Simulation summary

crystal  space group  case  theory  remark  result  observed
Ge2TaAsTe5  P3m1  -  rev-vdW-DF2  -  density of states within about 0.2 eV of the Fermi level 0.614 states/eV per atom  -
rhombohedral InBN2  R3m  -  PBE  -  electron effective mass 0.15 electron masses  -
tetragonal NiPt  P4/mmm  same cell size and shape as NiFe  PBEsol  -  density of states within about 0.2 eV of the Fermi level 1.519 states/eV per atom; mean Fermi velocity 3.474 10⁵ m/s; largest spin moment on one atom 0.000 μB  unstrained Ni0.5Pt0.5 (alloy, Fm-3m): ordered moment 0.28 μB (for Ni, magnetic diffuse neutron scattering)
beta-silicon carbide  -  -  optB88-vdW  -  bulk modulus 211 GPa  bulk modulus 224 GPa (β (cubic))
AgCo5Sn2  Pm  -  MACE-MPA-0 (machine-learned potential)  -  bulk modulus 144 GPa  -
ceria (CeO2)  Fm-3m  -  r²SCAN+rVV10  -  volume 13.3 Å³ per atom  volume 13.18 Å³/atom (298 K, diffraction)
hexagonal yttrium orthoaluminate  P63/mmc  -  r2SCAN  -  density 4.630 g/cm³; mean distance to the nearest neighbour 1.929 Å; lattice constant a 3.456 Å; lattice constant c 11.37 Å; mean distance from the Y site to its 6 nearest neighbours 2.250 Å  a = 3.68, c = 10.52 Å ((1,0)-type); YAlO3 (perovskite, Pnma): density 5.37 g/cm³ (single crystal)
SnSi3Ge4  P-43m  -  PBEsol  -  volume 23.0 Å³ per atom  -
Mg4CuO5  R-3m  -  r2SCAN  -  density of states within about 0.2 eV of the Fermi level 0.429 states/eV per atom; spin polarisation near the Fermi level -100 %; largest spin moment on one atom 0.663 μB  -
rhombohedral KLiNb2O6  R3  -  PBEsol  doubtful: it includes the strain energy of another functional's geometry  formation energy -2.58 eV per atom  -
orthorhombic InGaSeTe  Fmmm  -  PET-OMAD-S (machine-learned potential)  -  formation energy -0.36 eV per atom  -
willemite-II silicon nitride  -  -  PBEsol  -  density 3.465 g/cm³; mean distance to the nearest neighbour 1.747 Å; lattice constant a 6.455 Å; shortest distance from Si to another atom 1.747 Å  Si3N4 (amorphous): density 3.1 g/cm³